- MnHfO3 (R-3): DFT-PBE volume 12.3 Å³/atom
- alpha-Hg2MoO4 (C2/c), +1.6% uniaxial strain along [001]: r2SCAN+rVV10 volume 16.2 Å³/atom
- PdNi₃ (No. 225): DFT-PBE volume 12.2 Å³/atom
- WMoS3Se (P3m1): r2SCAN+D3(BJ)-ATM volume 18.8 Å³/atom
- Pb2TiSnO6 (P4mm): PBEsol+U volume 13.3 Å³/atom
- KSnS₂ (No. 166), +2% uniaxial strain along [0001]: DFT-PBE volume 26.8 Å³/atom; vs expt.: unstrained KSnS2 (R-3m): volume = 24.89 Å³/atom (diffraction)
- Ag (No. 225), at 1.5 GPa: EAM (force field) volume 16.9 Å³/atom; vs expt.: Ag (Fm-3m) at ambient pressure: volume = 17.06 Å³/atom (diffraction)
- Ga₃AlN₄ (No. 215): r2SCAN+D3(BJ) volume 11.3 Å³/atom